| Formula | Space group | observed | Functional | Average volume per atom [Å³ per atom] |
|---|---|---|---|---|
| monoclinic WRh2 | P21/m, monoclinic | - | DFT-PBEsol | 14.1 |
| tetragonal PdPb2 | I4/mcm, tetragonal | volume = 22.95 Å³/atom (diffraction) | DFT-PBEsol | 22.9 |
| tetragonal molybdenum phosphide (MoP) | I41md, tetragonal | MoP (P-6m2): volume = 14.35 Å³/atom (diffraction) | DFT-PBEsol | 14.2 |
| monoclinic Cs2Ga2AsPO | Cm, monoclinic | - | OFR2 | 25.1 |
| tetragonal BaMgIn3 | I-4m2, tetragonal | - | PET-OMat-S (machine-learned potential) | 30.3 |
| BaSrAgBi | F-43m | - | PET-OMat-S (machine-learned potential) | 35.9 |
| La4PdRh3 | Cm | - | DFT-r2SCAN | 24.1 |
| orthorhombic CaCu2SiSe4 | I222, orthorhombic | - | DFT-PBEsol | 21.1 |
| tetragonal Zr2TaAu2 | I4/mmm, tetragonal | - | DFT-HSE06 | 19.4 |
| Sc3Zn2Ga | P4/mmm | - | r2SCAN+SOC | 18.5 |
| monoclinic Ba3ZnNi2O6 | C2, monoclinic | - | DFT-HSE06 | 16.7 |
| trigonal ordered Ta0.75Nb0.25Se2 | P-3m1, trigonal | - | HSE06+D3(BJ) | 20.2 |
| tetragonal Pu2Rh2In | P4/mbm, tetragonal | - | DFT-PBEsol | 20.2 |
| PdAg3 | P63/mmc | - | DFT-PBEsol | 16.1 |
| NaCl-type plutonium arsenide | - | - | DFT (LDA) | 23.2 |
| tetragonal ScRuC2 | P4/nmm, tetragonal | - | DFT-PBEsol | 11.5 |
| hexagonal La2Zn3Al6 | P-62m, hexagonal | - | r2SCAN+SOC | 20.2 |
| tetragonal CdSn4Se5 | I4/m, tetragonal | - | DFT-PBEsol | 25.6 |
| orthorhombic ordered Hf0.5Zr0.5IrSn | Pmn21, orthorhombic | - | DFT-PBEsol | 19.0 |
| orthorhombic ordered Ga0.25Al0.75Sb0.25P0.25As0.5 | Amm2, orthorhombic | - | DFT-HSE06 | 23.8 |
| MgAg4Al2 | R-3m | - | DFT-r2SCAN | 17.7 |
| monoclinic gallium tantalate (GaTaO4) | C2/m, monoclinic | - | CHGNet 0.3.0 (machine-learned potential) | 13.0 |
| orthorhombic BaYAgSe3 | Cmcm, orthorhombic | volume = 26.36 Å³/atom (diffraction) | DFT-PBEsol | 25.9 |
| hexagonal YH3O3 | P63/m, hexagonal | volume = 8.59 Å³/atom (diffraction) | MACE-MPA-0 (machine-learned potential) | 8.8 |